DFT results

Ti3Mo3Co7 (space group #160), -0.75% isotropic strain within the (11-20) plane / MACE-MPA-0 (machine-learned potential) / volume 12.8 Å³/atom
TaNbAs2O10 (space group Pm) / r2SCAN / E_form -1.88 eV/atom
Al3As2Sb (space group #8) / GW (G0W0 from PBEsol) / theoretical bandgap 1.62 eV
Ge4SSe2Te (space group #6) / r2SCAN+rVV10 / a-axis lattice constant 4.569 Å / unit-cell parameter b 3.849 Å / unit-cell parameter c 11.05 Å / ρ 5.195 g/cm³ / mean distance to the closest neighbouring atom 2.526 Å / conventional unit-cell parameter β 90.43 degrees
CsMgI3 (space group P63/mmc), on the lattice of CsMnI3 / r2SCAN+rVV10 / theoretical smallest valence-to-conduction band gap at the same k-point 3.777 eV; vs lab value: unstrained CsMgI3 (CsNiCl3 type, P63/mmc): band gap = 4.8 eV (approximate value)
wurtzite boron phosphide (space group #186), biaxially strained by +1% in the (0001) plane, cell otherwise fixed / LDA / theoretical smallest valence-to-conduction band gap at the same k-point 2.715 eV; vs lab value: BP (F-43m): smallest direct gap = 4.25 eV (film, photo- and electroreflectance)
1T-TiSSe (space group #156) / rev-vdW-DF2 / bulk modulus K 38 GPa
Cu2InGaO4 (space group #164), biaxially strained by +2.4% in the (0001) plane, cell otherwise fixed / PBE (remark: without LO-TO splitting) / maximum zone-center phonon frequency (no LO-TO splitting) 658 1/cm
Co3Pt3PdZn (space group P4mm) / PBEsol / E_form -0.16 eV/atom
Pb2NbSnO6 (space group #123) / PBEsol / ρ 8.857 g/cm³ / mean distance to the closest neighbouring atom 2.182 Å / a-axis lattice constant 4.077 Å / unit-cell parameter c 8.144 Å / ⟨dNN⟩ (Pb site, 12-fold coordination) 2.882 Å
RuAl2 (space group #139) / PBEsol (remark: without LO-TO splitting) / maximum zone-center phonon frequency (no LO-TO splitting) 450 1/cm
ScP2 (space group #191) / PBE / E_form -0.52 eV/atom
Mg3Y2As4 (space group #215) / RPBE / theoretical bandgap 1.41 eV
NbWAs2P2 (space group #8) / r2SCAN / theoretical bandgap 0.00 eV
CoNi2Ge6 (space group #71), using the CoNi2Si6 cell parameters / vdW-DF-cx / electronic DOS in a window of about ±0.2 eV centered on the Fermi energy 0.242 states/eV per atom
TaNO (space group C2/m), -0.5% uniaxial strain along [010] / PBEsol / longest center-to-vertex distance in the Ta coordination polyhedron 2.323 Å / mean transverse strain ε_trans 0.150 %